Calculated properties

At the GGA-PBEsol level, BaCaCuGe (space group R3m) shows a product of resistivity and electron mean free path, averaged over directions of 22.53 10⁻¹⁶ Ω m², a basal-plane ρλ of 18.05 10⁻¹⁶ Ω m², a c-axis resistivity–mean free path product of 44.76 10⁻¹⁶ Ω m² and a Poisson's ratio (Voigt–Reuss–Hill average) of 0.300.

According to PET-OMat-S (machine-learned potential), rhombohedral MgGeN₂ (space group R3m) (+1% biaxial strain in the (10-10) plane) has a mean atomic volume of 12.5 Å^3/atom.

In experiments on unstrained Cu2ZnSnSe4 (I-4), the highest zone-centre phonon is 236 cm⁻¹ (powder, Raman). According to r2SCAN meta-GGA, kesterite Cu₂ZnSnSe₄ (space group I4̄) (-2% biaxial strain in the (001) plane) (remark: without LO-TO splitting) has an ω_max(Γ) of 232 cm^-1.

In experiments on unstrained BNbO4 (I41/amd), the volume is 8.81 Å³/atom (diffraction). At the r2SCAN meta-GGA level, cubic BNbO₄ (space group F4̄3m) (+2% biaxial strain in the (001) plane) shows a mean atomic volume of 18.5 Å^3/atom.

According to r2SCAN+SOC, tetragonal ordered Zr₄Al₀.₅In₀.₅ (space group P4/m) has a formation energy from the elements of -0.20 eV atom⁻¹.

At the r2SCAN+D3(BJ)+SOC level, rhombohedral In₂Ga₂S₃Se (space group R3m) (+1% biaxial strain in the (0001) plane) shows a mean atomic volume of 25.1 Å^3/atom.

At the PET-OMat-S (machine-learned potential) level, tetragonal HfMoSn (space group I4mm) shows an elastic stiffness constant C44 of 83.57 GPa, a Poisson's ratio (Voigt–Reuss–Hill average) of 0.274, an aggregate compressional wave velocity V_P of 4.671 km s⁻¹, a shear sound speed (polycrystalline) of 2.607 km s⁻¹ and a Debye characteristic temperature from elastic data of 321.5 K.

Experimentally, unstrained WO3 (P21/c) has a volume of 13.24 Å³/atom (diffraction). At the r2SCAN meta-GGA level, orthorhombic WO₃ (space group Pbcm) (+0.75% uniaxial strain along [100]) shows a mean atomic volume of 14.0 Å^3/atom.

At the r2SCAN meta-GGA level, chalcopyrite AgAlS2 (space group I-42d) (remark: without LO-TO splitting) shows an ω_max(Γ) of 441 cm^-1.

At the GGA-PBEsol level, CdZn4Se5 (space group R3m) (-2.25% biaxial strain in the (0001) plane) shows a lowest zone-center optical phonon frequency (negative if imaginary) of 29.30 cm^-1.

At the GGA-PBEsol level, Na2ZnO2 (space group I4/mmm) shows a mean long-wavelength refractive index of 1.813.

At the HSE12 level, KCd2InSe2S2 (space group Fmm2) shows a computed E_g (direct) of 2.182 eV.

At the HSE03 level, orthorhombic ordered Hf₀.₅Ti₀.₅Nb₄ (space group Cmmm) shows a DOS near E_F (about ±0.2 eV) of 1.281 states/eV per atom.

At the MN12-SX level, tetragonal Rb₅AgSOTe (space group P4mm) shows a computed E_g (direct) of 1.518 eV.

At the DFT-LDA level, tetragonal CuInSiSe₄ (space group I4̄) (on the lattice of CuGaSiSe4) shows a computed band-gap energy of 1.08 eV.

At the GGA-PBEsol level, cubic Au₇Cu (space group Fm3̄m) shows a formation energy from the elements of 0.00 eV atom⁻¹.

At the GGA-PBEsol level, KBe2BO3F2 (space group R32) (-2.25% biaxial strain in the (10-10) plane, other dimensions held) (remark: without LO-TO splitting) shows an ω_max(Γ) of 1339 cm^-1.

According to mBEEF, C11b Cr₂Al has a mean atomic volume of 12.1 Å^3/atom.

At the HSE06 hybrid DFT level, HgCd3S2Se2 (space group R3m) shows a computed band-gap energy of 0.96 eV.

In experiments on Sn (β (white, body-centred tetragonal), I41/amd), the density is 7.29 g/cm³. According to r2SCAN meta-GGA, Sn (space group C2/m) has a density of 5.354 g cm⁻³, a ⟨d_NN⟩ of 2.830 Å, a lattice constant a of 16.66 Å, a unit cell dimension b of 4.660 Å, a unit-cell edge length c of 7.644 Å and a conventional-cell β of 96.84 degrees.

At the r2SCAN meta-GGA level, tetragonal KTaF₆ (space group P4₂/mcm) (on the lattice of AgTaF6) (remark: without LO-TO splitting) shows an ω_max(Γ) of 729 cm^-1.

At the PET-OMAD-S (machine-learned potential) level, rhombohedral BaTiO3 (space group R3m) (+2.4% biaxial strain in the (0001) plane, other dimensions held) shows a strain-induced change in total energy of 13.38 meV/atom and an average in-plane stress (tensile positive) of 6.553 GPa.

According to r2SCAN meta-GGA, InGaAl2P4 (space group Pmm2) (remark: without LO-TO splitting) has an ω_max(Γ) of 435 cm^-1.

According to GGA-PBEsol, rhombohedral NaCuAl₂O₄ (space group R3̄m) (1 + 1 superlattice) has a mean long-wavelength refractive index of 1.978.